DFT results

- Ga2Al4O9 (P-3c1), temperature: 300: DFT (r2SCAN) c-axis lattice thermal conductivity at 300 K from the Boltzmann transport equation with r2SCAN 17.78 W m-1 K-1
- B3 beryllium selenide, temperature: 300: r2SCAN+rVV10 c-axis lattice thermal conductivity at 300 K from the Boltzmann transport equation with r2SCAN 105.37 W m-1 K-1
- Be3Al9C3N7 (R3m), temperature: 300: r2SCAN+rVV10 c-axis lattice thermal conductivity at 300 K from the Boltzmann transport equation with r2SCAN 40.71 W m-1 K-1
- copper tungsten selenide (I-42m), temperature: 300: r2SCAN+rVV10 c-axis lattice thermal conductivity at 300 K from the Boltzmann transport equation with r2SCAN 1.37 W m-1 K-1
- MgBe2H6 (P-31m), temperature: 300: DFT (r2SCAN) c-axis lattice thermal conductivity at 300 K from the Boltzmann transport equation with r2SCAN 18.99 W m-1 K-1, r2SCAN gain in phonon thermal conductivity at 300 K with all elements monoisotopic 4.5 %
- burnt lime (P6_3/mmc), temperature: 300, grain: 20: DFT (r2SCAN) c-axis lattice thermal conductivity at 300 K from the Boltzmann transport equation with r2SCAN 64.49 W m-1 K-1 [measured: CaO (Fm-3m): thermal conductivity = 27 W/(m K) (300 K)]
- PbHf(BO3)2 (R-3), temperature: 300: DFT (r2SCAN) c-axis lattice thermal conductivity at 300 K from the Boltzmann transport equation with r2SCAN 1.89 W m-1 K-1
- Si7S4 (I-42m), temperature: 300: DFT (r2SCAN) c-axis lattice thermal conductivity at 300 K from the Boltzmann transport equation with r2SCAN 7.02 W m-1 K-1
- BeAl2GeN4 (Pmn2_1), temperature: 300: DFT (r2SCAN) c-axis lattice thermal conductivity at 300 K from the Boltzmann transport equation with r2SCAN 78.42 W m-1 K-1
- ZnGa2GeN4 (I-42m), temperature: 300, grain: 20: DFT (r2SCAN) c-axis lattice thermal conductivity at 300 K from the Boltzmann transport equation with r2SCAN 91.99 W m-1 K-1
- HgS (Pnma), temperature: 300: r2SCAN+rVV10 c-axis lattice thermal conductivity at 300 K from the Boltzmann transport equation with r2SCAN 0.92 W m-1 K-1
- ordered BeTe0.5Se0.5 (P-4m2), temperature: 300: DFT (r2SCAN) c-axis lattice thermal conductivity at 300 K from the Boltzmann transport equation with r2SCAN 37.66 W m-1 K-1